trigonal ZrWSe3Te (P3m1, No. 156)
functional: mBEEF
remark: doubtful: it includes the strain energy of another functional's geometry
formation energy: -0.66 eV/atom

tetragonal LiAg3Sr4As4 (I-42m, No. 121)
functional: r2SCAN
hole mass (harmonic mean over directions): 0.159 m_e
energy of mixing from LiSrAs and AgSrAs in the P4/nmm structure: -6.523 meV/atom

post-perovskite MgGeO3 (Cmcm, No. 63)
functional: HSE06
theoretical band gap: 4.71 eV
experimental value: MgGeO3 (Pbca): optical gap 5.68 eV (polycrystal, 295 K, diffuse reflectance)

tetragonal RbZn2AlS4 (I-42m, No. 121)
functional: PBEsol
formation energy: -0.88 eV/atom

Ca2Au3Si (R-3m), on the lattice of Ca2Pd3Si
functional: LDA
density of states within about 0.2 eV of the Fermi level: 0.354 states/eV per atom

tetragonal CuIn4AlSe8 (P-42m, No. 111)
functional: PBEsol
shear modulus (Hill average): 17.88 GPa
Young's modulus (Hill average): 45.49 GPa
elastic constant C11: 47.74 GPa
elastic constant C12: 25.42 GPa
elastic constant C13: 26.47 GPa

orthorhombic Hg3Se2Te (Imm2, No. 44)
functional: rVV10
theoretical band gap: 0.00 eV

monoclinic SrH2PbO2Br2 (Cm, No. 8)
functional: HSE06+BSE
binding energy of the lowest direct exciton: 0.576 eV
energy of the lowest bright exciton: 3.677 eV
refractive index at 589 nm with excitons: 2.232

KNa2VO4 (I-42m)
functional: DD-PBE0
theoretical smallest direct gap: 7.710 eV

tetragonal SnGe3 (I-42d, No. 122)
functional: PBEsol
volume: 25.6 Å³/atom

hexagonal Ta2Ti3C2N3 (P-6m2, No. 187)
functional: MACE-MPA-0 (machine-learned potential)
remark: without LO-TO splitting
highest zone-center phonon: 592 cm-1

orthorhombic Ba2Zn4BiP3 (C222, No. 21)
functional: r2SCAN+SOC
theoretical band gap: 0.00 eV

tetragonal Sr2NaLaIr (P4/mmm, No. 123)
functional: BLYP
density of states within about 0.2 eV of the Fermi level: 0.588 states/eV per atom

Cs3KI4 (Cmmm)
functional: HSE06
hole mass (harmonic mean over directions): 1.252 m_e
shear modulus (Hill average): 4.50 GPa
Young's modulus (Hill average): 11.58 GPa
highest zone-centre vibration of the computed cell: 84.48 cm⁻¹
Poisson's ratio (Hill average): 0.288
longitudinal speed of sound in a polycrystal: 2.081 km/s

monoclinic BaHfAs2O8 (C2/m, No. 12), under 8 GPa
functional: r2SCAN
remark: without LO-TO splitting
highest zone-center phonon: 961 cm-1

orthorhombic CaCdHf2O6 (Imm2, No. 44)
functional: r2SCAN+D3(BJ)-ATM
remark: doubtful
hole mass (harmonic mean over directions): 1.077 m_e